r²SCAN+rVV10 run on CsTl2ScI6 (cesium thallium scandium iodide) (R3) finished: calculated smallest valence-to-conduction band separation at the same k-point = 2.39 eV, calculated SOC-corrected band gap = 2.26 eV
HSE06 run on CrVWO6 (P-31c) finished: calculated smallest valence-to-conduction band separation at the same k-point = 2.11 eV, calculated SOC-corrected band gap = 2.03 eV
HSE06 run on LiMnInCl4 (lithium manganese indium chloride) (P21/m) finished: calculated smallest valence-to-conduction band separation at the same k-point = 4.51 eV
HSE06 run on Rb2YPuO4 (P2/m) finished: calculated smallest valence-to-conduction band separation at the same k-point = 2.29 eV
HSE06 run on BaAuPuTe3 (barium gold plutonium telluride) (Cmcm) finished: calculated smallest valence-to-conduction band separation at the same k-point = 1.32 eV
r²SCAN+rVV10 run on ordered Mg0.5Cd0.5I2 (R-3m) finished: calculated smallest valence-to-conduction band separation at the same k-point = 3.06 eV, calculated SOC-corrected band gap = 2.47 eV
HSE06 run on Na2Cu(NO3)4 (P21/c) finished: calculated smallest valence-to-conduction band separation at the same k-point = 4.49 eV
GW (G₀W₀@r²SCAN) run on Ag2BeSiS4 (I-4) finished: calculated smallest valence-to-conduction band separation at the same k-point = 3.71 eV, quasiparticle weight at the valence band maximum = 0.78, quasiparticle renormalization factor Z at the CBM = 0.81, calculated SOC-corrected band gap = 3.56 eV, calculated minimum direct band gap with spin-orbit coupling = 3.70 eV
HSE06 run on Sr3Ce2PuN6 (C2/m) finished: calculated smallest valence-to-conduction band separation at the same k-point = 1.45 eV
HSE06 run on Fr2AsBr5 (I4mm) finished: calculated smallest valence-to-conduction band separation at the same k-point = 3.60 eV, calculated SOC-corrected band gap = 3.33 eV, calculated minimum direct band gap with spin-orbit coupling = 3.55 eV
HSE06 run on VMo3Se8 (vanadium molybdenum selenide) (P-6m2) finished: calculated smallest valence-to-conduction band separation at the same k-point = 0.51 eV
HSE06 run on MgTi3V5O16 (magnesium titanium vanadium oxide) (P1) finished: calculated smallest valence-to-conduction band separation at the same k-point = 1.27 eV
HSE06 run on AGS (AgGaS2) (Pna21) finished: calculated smallest valence-to-conduction band separation at the same k-point = 2.39 eV, calculated SOC-corrected band gap = 2.38 eV; vs measured: AgGaS2 (Pna21): band gap 2.7 eV (nanostructure, 295 K, optical absorption)
r²SCAN+rVV10 run on C12H8CdN8S2 (P-1) finished: calculated smallest valence-to-conduction band separation at the same k-point = 3.46 eV
HSE06 run on CsReCl6 (cesium rhenium chloride) (R-3) finished: calculated smallest valence-to-conduction band separation at the same k-point = 0.79 eV
HSE06 run on Na3BaSr2BiSb2 (Amm2) finished: calculated smallest valence-to-conduction band separation at the same k-point = 1.35 eV, calculated SOC-corrected band gap = 1.02 eV, calculated minimum direct band gap with spin-orbit coupling = 1.02 eV
HSE06 run on MnS (Amm2) finished: calculated smallest valence-to-conduction band separation at the same k-point = 2.49 eV
HSE06 run on C16H14Cl2N4OZn (P-1) finished: calculated smallest valence-to-conduction band separation at the same k-point = 4.47 eV, calculated SOC-corrected band gap = 4.47 eV
HSE06 run on CaAg2NpCl8 (P2/m) finished: calculated smallest valence-to-conduction band separation at the same k-point = 2.13 eV
HSE06 run on Na2Sc2ZrS6 (sodium scandium zirconium sulfide) (C2/m) finished: calculated smallest valence-to-conduction band separation at the same k-point = 2.97 eV, calculated SOC-corrected band gap = 2.37 eV
HSE06 run on K2UMoO6(IO3)2 (P21/c) finished: calculated smallest valence-to-conduction band separation at the same k-point = 3.88 eV, calculated SOC-corrected band gap = 3.66 eV
r²SCAN+rVV10 run on AgBIF4 (C2/m) finished: calculated smallest valence-to-conduction band separation at the same k-point = 0.85 eV, calculated SOC-corrected band gap = 0.26 eV
HSE06 run on K4AtO5 (I4) finished: calculated smallest valence-to-conduction band separation at the same k-point = 1.78 eV, calculated SOC-corrected band gap = 1.66 eV
HSE06 run on NaOsO3 (Pnma) finished: calculated smallest valence-to-conduction band separation at the same k-point = 1.76 eV; vs measured: band gap 0.1 eV (extrapolated to 0 K, by optical conductivity)
HSE06 run on C4H14Br2N2O (C2/c) finished: calculated smallest valence-to-conduction band separation at the same k-point = 6.04 eV, calculated SOC-corrected band gap = 5.95 eV
HSE06 run on RbGa(SeO4)2 (P-3) finished: calculated smallest valence-to-conduction band separation at the same k-point = 5.45 eV, calculated SOC-corrected band gap = 5.29 eV
HSE06 run on Na2CrTi2Se6 (sodium chromium titanium selenide) (P-1) finished: calculated smallest valence-to-conduction band separation at the same k-point = 1.26 eV
HSE06 run on vanadium(V) fluoride (VF5) (Pnma) finished: calculated smallest valence-to-conduction band separation at the same k-point = 4.82 eV, calculated SOC-corrected band gap = 4.78 eV
r2SCAN run on La2MgMnSe5 (lanthanum magnesium manganese selenide) (Cmc21) finished: calculated smallest valence-to-conduction band separation at the same k-point = 1.42 eV
HSE06 run on ScGaMoO6 (scandium gallium molybdenum oxide) (P42nm) finished: calculated smallest valence-to-conduction band separation at the same k-point = 2.88 eV, calculated SOC-corrected band gap = 2.88 eV
HSE06 run on Ca3TcO6 (calcium technetium oxide) (R-3) finished: calculated smallest valence-to-conduction band separation at the same k-point = 1.60 eV
HSE06 run on beryllium sulphate (BeSO4) (I-4) finished: calculated smallest valence-to-conduction band separation at the same k-point = 9.35 eV, calculated SOC-corrected band gap = 9.14 eV